Simulation summary

NbV2CN2 (Amm2); OFR2 (remark: doubtful: it includes the strain energy of another functional's geometry); formation energy -0.99 eV per atom
Hf2ZrTaSe2Te6 (P1); MGGAC; DOS near E_F (about ±0.4 eV) 0.364 states/eV per atom
Ba2ScAgO4 (P4/mmm); MACE-MPA-0 (machine-learned potential); lowest zone-center optical phonon frequency (negative if imaginary) 68.73 1/cm
Cu2IrZn (P4/mmm); MS-B86bl; average volume per atom 12.5 Å^3/atom
KAgZrF6 (P312); SCAN0; calculated smallest direct gap 6.354 eV
TiSi2C3 (P3m1); GGA-PBEsol; elastic stiffness constant C13 91.12 GPa; elastic stiffness constant C33 423.5 GPa; elastic stiffness constant C44 32.23 GPa; ν_H 0.322
Rb2Mg2PAs (P4mm); r²SCAN; hole effective mass (harmonic mean over directions) 0.705 mₑ
KBrF2 (P63/mmc); r²SCAN; hole effective mass (harmonic mean over directions) 2.269 mₑ
BaCa4Cd (P4/mmm); PET-OMAD-S (machine-learned potential); lowest zone-center optical phonon frequency (negative if imaginary) 36.24 1/cm
Sn2Ge2SSe3 (R3m); GGA-PBEsol (remark: doubtful: it relaxed to a cell whose proportions differ from the given one's by over 8%); G_VRH 17.26 GPa; isotropic Young's modulus in the Voigt–Reuss–Hill (VRH) scheme 46.23 GPa; elastic stiffness constant C11 101.3 GPa; elastic stiffness constant C12 25.45 GPa; elastic stiffness constant C13 33.32 GPa; elastic stiffness constant C33 57.31 GPa
Ga5P4Sb (R3m), P = 4.5 GPa; PET-MAD-S 1.6 (machine-learned potential); lowest zone-center optical phonon frequency (negative if imaginary) 41.63 1/cm
D022 VNi3, biaxial ε_∥ = +1.5%, (001) plane; HSE; calculated energy band gap 0.00 eV
BeHg2ZnTe4 (R3m), +2.4% biaxial strain in the (10-10) plane; r²SCAN; average volume per atom 31.2 Å^3/atom
KNaCdSn (F-43m); GGA-PBEsol; formation energy -0.15 eV per atom
Mg4Sc3Ag (Im-3m); GGA-PBEsol; average volume per atom 21.5 Å^3/atom
CaZrSb (P4/nmm); WC; DOS near E_F (about ±0.2 eV) 0.360 states/eV per atom
Ir2Si (Fm-3m); r²SCAN; DOS near E_F (about ±0.2 eV) 0.779 states/eV per atom; mean Fermi speed 6.801 10⁵ m/s; G_VRH 72.30 GPa; isotropic Young's modulus in the Voigt–Reuss–Hill (VRH) scheme 199.5 GPa; elastic stiffness constant C11 484.6 GPa; elastic stiffness constant C12 171.0 GPa
Sn2HfSiO6 (R3); DD-r²SCANH; calculated energy band gap 3.57 eV
Ag2HgSnS4 (I-42m), uniaxially strained by +1% along [001]; vdW-DF2; elastic strain energy 0.164 meV atom⁻¹; uniaxial normal stress (compression negative) 0.201 GPa
ZrGeO4 (zirconium germanate) (Cmmm); DFT-LDA; static k value 23.0
PtPb (P63/mmc); r²SCAN; average volume per atom 22.3 Å^3/atom; vs experiment: volume 21.49 Å³/atom (diffraction)
MoPd2 (I4/mmm); SCAN; DOS near E_F (about ±0.2 eV) 0.820 states/eV per atom; mean Fermi speed 2.036 10⁵ m/s
Si7C (I-42m); HSE; calculated energy band gap 1.00 eV
In5As4Sb (R3m); GAM; average volume per atom 32.5 Å^3/atom